{"compound": "WSeS", "space_group": "Cm, monoclinic", "system": "+1% biaxial strain in the (001) plane", "method": "HSE06@PBE", "calculated minimum direct band gap [eV]": 1.508, "lab value": "WSeS (alloy, P63/mmc): optical gap = 1.77 eV (1 layer, micro-photoluminescence peak)"}
{"compound": "BiSb3Se6", "system": "sheet", "method": "GGA-PBE", "calculated minimum direct band gap [eV]": 0.955}
{"compound": "HfSnSSe3", "system": "two-dimensional (2D) nanosheet, +1.5% biaxial strain in its plane", "method": "HSE", "calculated minimum direct band gap [eV]": 1.143}
{"compound": "ordered Mg2Zr0.5Ti0.5O4", "space_group": "C2/m, monoclinic", "method": "r²SCAN", "calculated minimum direct band gap [eV]": 3.441}